Ti-Zn-In compound Ti3ZnIn2 [No. 123] by DFT-r2SCAN → volume 17.9 Å³ per atom
titanium cobalt zinc boride Ti2Co5ZnB2 [No. 127] by DFT-r2SCAN → volume 10.4 Å³ per atom
Mg-W-Ir compound MgW2Ir3 [No. 123] by DFT-r2SCAN → volume 14.9 Å³ per atom
iron arsenide Fe5As [No. 65] by DFT-r2SCAN → volume 12.3 Å³ per atom
La-Ni-Ga compound La2NiGa2 [No. 12] by DFT-r2SCAN → volume 24.0 Å³ per atom
cesium lithium strontium iodide CsLiSrI4 [No. 11] by r2SCAN+rVV10 → volume 41.3 Å³ per atom
Hf-Al compound HfAl8 [No. 139] by DFT-r2SCAN → volume 16.6 Å³ per atom
potassium cadmium manganese chloride KCdMnCl6 [No. 15] by r2SCAN+U+rVV10 → volume 27.4 Å³ per atom
potassium silver plutonium sulfide K4AgPu3S8 [No. 12] by r2SCAN+rVV10 → volume 25.7 Å³ per atom
SrAs2S4 [No. 9] by r2SCAN+rVV10 → volume 25.5 Å³ per atom
scandium cobalt tin carbide Sc2Co2Sn2C [No. 12] by DFT-r2SCAN → volume 16.6 Å³ per atom
V-Au-Al compound V2AuAl [No. 123] by DFT-r2SCAN → volume 14.9 Å³ per atom
Ti-Cr-Ag compound Ti2CrAg [No. 123] by DFT-r2SCAN → volume 16.1 Å³ per atom
francium cerium sulfide FrCeS2 [No. 166] by r2SCAN+rVV10 → volume 32.3 Å³ per atom
TlGeI3 [No. 62] by r2SCAN+rVV10 → volume 35.9 Å³ per atom
potassium strontium manganese bromide KSrMn2Br8 [No. 147] by r2SCAN+U+rVV10 → volume 34.0 Å³ per atom
actinium iron plutonium oxide AcFePuO6 [No. 149] by r2SCAN+U → volume 15.1 Å³ per atom
ordered Zr0.5Ti1.5Sb [No. 26] by DFT-r2SCAN → volume 19.5 Å³ per atom
La-Ni-Pt-Sn compound La3Ni2PtSn3 [No. 189] by DFT-r2SCAN → volume 22.8 Å³ per atom
barium europium manganese oxide BaEu2Mn2O7 [No. 63] by r2SCAN+U → volume 12.7 Å³ per atom
MgCrV(PO4)2F2 [P-1] by r2SCAN+U → volume 11.6 Å³ per atom
CdO [R3m] by DFT-r2SCAN → volume 16.3 Å³ per atom [experiment: CdO (Fm-3m): volume = 12.94 Å³/atom (diffraction)]
La-Fe-Rh compound La8FeRh2 [No. 12] by DFT-r2SCAN → volume 32.8 Å³ per atom
Li2GeMo3O8 [No. 186] by r2SCAN+U → volume 10.2 Å³ per atom [experiment: volume = 10.13 Å³/atom (293 K, diffraction)]
Ti-Mn-Pt-Ga compound TiMnPtGa [No. 216] by DFT-r2SCAN → volume 14.7 Å³ per atom
AuSH [Aem2] by r2SCAN+rVV10 → volume 17.8 Å³ per atom
lanthanum boride La2B5 [No. 14] by DFT-r2SCAN → volume 14.3 Å³ per atom
La-Mn-Sn compound LaMn4Sn6 [No. 121] by DFT-r2SCAN → volume 22.4 Å³ per atom
Sc-Co-In compound Sc4CoIn3 [No. 123] by DFT-r2SCAN → volume 20.7 Å³ per atom
Gd-Pt-Bi compound GdPtBi [No. 216] by r2SCAN+rVV10 → volume 25.2 Å³ per atom
TlLaP2S6 [No. 14] by r2SCAN+rVV10 → volume 24.1 Å³ per atom
NaCuMgS2 [P2/c] by DFT-r2SCAN → volume 21.2 Å³ per atom